orthorhombic lead(II) oxide, uniaxial strain ε = -1% along [010] by optB88-vdW → average volume per atom 20 Å³/atom; vs measured: unstrained PbO (Pbcm): volume 19.08 Å³/atom (diffraction)
Rh3Co2 in Cmmm by PBEsol+SOC → net magnetization 0.9 μ_B/atom
Fe3Pt12Al in P4/mmm by DFT (PBEsol) → net magnetization 0.3 μ_B/atom
HfPt2Se3Te3 in No. 156 by DFT-LDA → DOS near E_F (about ±0.2 eV) 0.282 states/eV per atom
Sr-Zn-Al compound Sr2Zn3Al5 in No. 115, under biaxial strain of +3% in the (110) plane by HSE06 hybrid DFT → calculated bandgap energy 0.0 eV
Cs2PoBr6 in No. 225 by r2SCAN meta-GGA → min. optical phonon freq. at Γ (imag. as negative) 23.87 1/cm, mean electronic dielectric constant ε_∞ 3.555, long-wavelength refractive index n_∞ averaged over polarisation directions 1.886, birefringence (n_e − n_o) 0.000
CaB2S4 in I4/m by DFT (PBEsol) → CBM effective mass 0.50 m_e
Cu-Zn-Sn compound Cu12Zn3Sn in No. 123 by PET-OMAD-S (machine-learned potential) → average volume per atom 12 Å³/atom
Mg-Ag-Ga compound Mg6AgGa2 in No. 189 by DFT (PBEsol) → formation energy from the elements -0.2 eV atom⁻¹
CaCdPH in No. 166 by DFT (PBEsol) → elastic tensor component C13 29.14 GPa, elastic tensor component C33 81.33 GPa, elastic tensor component C44 40.29 GPa, VRH Poisson's ratio 0.221, longitudinal acoustic velocity (polycrystalline average) 5.070 km/s, polycrystalline transverse sound velocity 3.034 km/s
Fe-Ga-Sn compound Fe5Ga2Sn in No. 139 by DFT (PBEsol) → formation energy from the elements 0.0 eV atom⁻¹
Ta-Fe-Cd compound TaFe4Cd in No. 216 by r2SCAN meta-GGA → crystal density 10.48 g/cc, nearest-neighbor distance averaged over all atoms 2.569 Å, unit cell dimension a 6.892 Å, avg. NN distance at the Cd site (16 neighbors) 2.890 Å
bismuth niobate in No. 2, under biaxial strain of -0.5% in the (010) plane by HSE06 hybrid DFT → calculated bandgap energy 3.8 eV; vs measured: BiNbO4 (P-1): optical gap 3.36 eV (at an unstated temperature, by diffuse reflectance, on a polycrystal)
Rb2MgHgF6 in Fm-3m by DFT (PBEsol) → min. optical phonon freq. at Γ (imag. as negative) 28.34 1/cm
perovskite-type SmRh3B by DFT (PBEsol) → net magnetization 0.9 μ_B/atom
In3AlGa2P3Sb3 in No. 157, P31m-ordered, unlike-pair fraction 67% by PET-MAD-S 1.6 (machine-learned potential) → average volume per atom 27 Å³/atom